First-principles data

According to r²SCAN, orthorhombic lanthanum orthotantalate (remark: without LO-TO splitting) has a maximum zone-center phonon frequency (no LO-TO splitting) of 828 cm-1. In the lab, LaTaO4 (P21/c) shows a highest zone-centre phonon of 832 cm⁻¹ (polycrystal, 97.5% dense, infrared reflectivity fit).
According to HSE, ZnSc₂S₄ [Fd3̄m, #227] has a computed band gap of 1.59 eV. Experimentally, ZnSc2S4 (Fd-3m) has an optical gap of 2.1 eV (at 300 K, by optical measurement).
At the r²SCAN level, AgFeSe₂ [Pmc2₁, #26] shows an average volume per atom of 24.0 A^3/atom.
At the r²SCAN level, Ti2Ag2Al [I4/mmm] shows an average volume per atom of 16.7 A^3/atom.
At the an optimally tuned hybrid (PBE-based, with a spin-orbit correction) level, Sc₃Ga₅O₁₂ [Pm, #6] shows an excess of the minimum direct energy gap over Eg as predicted by the optimally tuned hybrid of 0.00 eV.
At the r2SCAN+rVV10 level, Ge5Te2I2 [P-3m1] shows a volumetric mass density of 5.27 g/cm3, a cohesive energy of the solid of 3.16 eV atom⁻¹ and a total DOS at the Fermi energy of 0.091 per eV per atom.
At the rev-vdW-DF2 level, Sc₂CBr₂ [R3̄m, #166] shows a volumetric mass density of 4.39 g/cm3.
According to r²SCAN, barium digermanide [P3̄m1, #164] has a volumetric mass density of 5.60 g/cm3, a decomposition energy (negative if stable) of 26 meV/atom, a cohesive energy of the solid of 3.87 eV atom⁻¹ and a total DOS at the Fermi energy of 0.10 per eV per atom. Experiment gives BaGe2 (orthorhombic BaSi2 type, Pnma) a density of 5.14 g/cm³.
According to r²SCAN, BaPt₂Ga₂ [I4/mmm, #139] has a flat-surface solar absorptance of 36 %, a plasmonic quality factor −ε1/ε2 at 633 nm of 0.76, an optical reflectivity at a wavelength of 633 nm of 65 %, a T_vis (daylight, 10 nm thick film) of 34 %, a 633 nm reflectivity contrast between light polarizations of 11 points and an average interband ε2 from 800 to 2500 nm of 24.1.
At the r²SCAN level, Sr₅Au₄ [P2₁/c, #14] shows a ratio of the second-largest to the largest principal plasma energy of 0.90.
According to r²SCAN, Ca₄HF₇ [Pm, #6] has a ΔEf of -3.76 eV atom⁻¹.
At the LDA against the same mixture level, Ti₄O₅ [I4/m, #87] (compare: mixture) shows a ΔE_LDA vs. competing-phase mixture of 13 meV/atom.
According to r2SCAN+rVV10, thallium arsenic selenide [R3m, #160] has a m*_DOS,e of 0.31 m_0, an electron effective mass in the lightest direction of 0.31 m_0, an effective electron mass mn* in the direction of largest mass of 0.34 m_0, an energy of the next band above the CBM at the same k-point, relative to the CBM of 1.20 eV, a density of states effective mass of holes mdh of 1.18 m_0 and a smallest principal effective mass of holes of 0.32 m_0.
According to anisotropic Eliashberg theory in PBEsol, Y₂MgTlPb₂ [Immm, #71] has a superconducting transition temperature from anisotropic Eliashberg theory of 0.2 K.
According to r2SCAN+rVV10, LiHg₂AsI₂ [I4̄2d, #122] has a ΔEf of -0.56 eV atom⁻¹.
At the r²SCAN level, Ni6SiSb [P4/mmm] shows a ΔEf of -0.25 eV atom⁻¹.
At the r²SCAN level, TlLuW2O8 [P-3m1] shows a ΔEf of -2.52 eV atom⁻¹.
At the GGA-PBEsol level, Sc₂TcZn [Fm3̄m, #225] shows an average volume per atom of 16.9 A^3/atom.
According to r2SCAN+rVV10, Cs₃BN₂ [Immm, #71] has a ΔEf of -0.56 eV atom⁻¹.
According to r²SCAN, CsTl7 [R-3m] has a ΔEf of -0.02 eV atom⁻¹.
At the r²SCAN level, Cs₂PdCl₄F [Amm2, #38] shows a ΔEf of -1.70 eV atom⁻¹.
According to HSE, AlTa₂N₃ [P6₃/mmc, #194] has a computed band gap of 0.00 eV.
At the r2SCAN+rVV10 level, molybdic oxide [R3c, #161] shows a volumetric mass density of 4.66 g/cm3, a decomposition energy (negative if stable) of 16 meV/atom and a cohesive energy of the solid of 5.72 eV atom⁻¹. Experimentally, MoO3 (orthorhombic, Pnma) has a density of 4.692 g/cm³. Experimentally, MoO3 (rhombic, Pnma) has a cohesive energy of 5.5367 eV per atom (0 K).
At the GGA-PBEsol level, Ra3Al2N4 [Pnna] shows a ΔEf of -0.86 eV atom⁻¹.